Computed values

When CoPS (pyrite-type derivative, tetragonal) is measured, the band gap is 0.4 eV (298 K). We ran r2SCAN meta-GGA on CoPS (space group Pmn21) and found that its calculated E_gap is 0.4 eV.
We ran HSE06 hybrid DFT on KInTe2 (space group I-42d) and found that its calculated E_gap is 2.0 eV.
When Mg2AlTaN4 (space group P2/m) is calculated with HSE06 hybrid DFT, the calculated E_gap is 1.6 eV.
Measurements on GeI2 (P-3m1) find a band gap of 2.59 eV (optical measurement). When GeI2 (space group P41212) is calculated with HSE06 hybrid DFT, the calculated E_gap is 1.7 eV.
When Ba2MgF6 (space group I4/mmm) is calculated with HSE06 hybrid DFT, the calculated E_gap is 9.1 eV.
We ran r2SCAN+rVV10 on Na2Ca3Sb4 (space group P21) and found that its calculated E_gap is 0.5 eV.
When Be(BF4)2 (space group P-4) is calculated with DD-r2SCANH, the calculated E_gap is 15.8 eV.
Experiment gives CsI (Pm-3m) a band gap of 6.2 eV. When CsI (space group Fm-3m) is calculated with DD-RSH-CAM with spin-orbit coupling, the calculated E_gap is 6.4 eV.
When tetragonal YOCl (space group P4/nmm) is calculated with HSE06 hybrid DFT, the calculated E_gap is 6.4 eV.
We ran HSE06 hybrid DFT on Pa2SiO7 (space group I222) and found that its calculated E_gap is 4.1 eV.
We ran HSE06 hybrid DFT on CaPd3S4 (space group Pm-3n) and found that its calculated E_gap is 0.0 eV.
We ran HSE06 hybrid DFT on K2HfF6 (space group P4/mnc) and found that its calculated E_gap is 9.4 eV.
We ran HSEsol on Mg2ZnP2 (space group P3m1) and found that its calculated E_gap is 1.6 eV.
We ran HSE06 hybrid DFT on AlTiTaO6 (space group Cm) and found that its calculated E_gap is 4.2 eV.
Measurements on Mg2CoH5 (P4/nmm) find a band gap of 2.0 eV (empty Mg p-states to valence band edge, X-ray absorption and emission). We ran r2SCAN meta-GGA on Mg2CoH5 (space group I4/mmm) and found that its calculated E_gap is 0.0 eV.
When BaTa2WSe6 (space group P6322) is calculated with r2SCAN+rVV10, the calculated E_gap is 1.0 eV.